First-principles data

With PBEsol, we obtain for rhombohedral PbMgSeTe (R3m) a V/N of 26.9 Å^3/atom.

With PET-OMAD-S (machine-learned potential), we obtain for Ga3AlN3As (P3m1) a V/N of 13.6 Å^3/atom.

Calculations on orthorhombic ZrTaC2 (Pmm2) (+0.5% (010) biaxial strain) with PBE yield a V/N of 12.7 Å^3/atom.

Calculations on orthorhombic AuAgGa4 (Pmn2_1) with PBEsol yield a V/N of 17.6 Å^3/atom.

Calculations on trigonal TiMoN2 (P3m1) with PET-OMat-S (machine-learned potential) yield a V/N of 12.1 Å^3/atom.

Calculations on hexagonal LiZn3B (P6/mmm) (external pressure of 6 GPa) with PBE yield a V/N of 13.0 Å^3/atom.

With optB88-vdW, we obtain for GeSi11 (Pmm2) a V/N of 20.7 Å^3/atom.

Calculations on tetragonal Ti5Se4 (I4/m) (-0.75% (001) biaxial strain) with PBE yield a V/N of 18.1 Å^3/atom.

With PBE, we obtain for cubic Li (Fm-3m) a V/N of 20.1 Å^3/atom. In the lab, it shows a volume of 21.35 Å³/atom (diffraction).

Calculations on tetragonal W2Ru3 (I4/mmm) with PET-MAD-S 1.6 (machine-learned potential) yield a V/N of 14.6 Å^3/atom.

Calculations on wurtzite BP (P63mc) with SevenNet-0 (machine-learned potential) yield a V/N of 11.8 Å^3/atom. Experimentally, BP (F-43m) has a volume of 11.68 Å³/atom (diffraction).

With PBEsol, we obtain for Ga2CS (P3m1) (+3.6% biaxial strain in the (10-10) plane) (remark: doubtful) a V/N of 17.2 Å^3/atom.

With MACE-MPA-0 (machine-learned potential), we obtain for triclinic Rb4SnO4 (P-1) (under uniaxial strain of +2% in the [100] direction) a V/N of 24.0 Å^3/atom. Measurements on unstrained Rb4SnO4 (P-1) find a volume of 22.45 Å³/atom (293 K, diffraction).

Calculations on tetragonal Cs2SnPbCl6 (P4/mmm) (+1% (001) biaxial strain) with PBE yield a V/N of 36.4 Å^3/atom.

With MS2, we obtain for monoclinic CsLuC2O6 (C2/c) (external pressure of 10 GPa) a V/N of 12.2 Å^3/atom.

Calculations on tetragonal SrAl2ZrO6 (I-42m) with rSCAN yield a V/N of 10.1 Å^3/atom.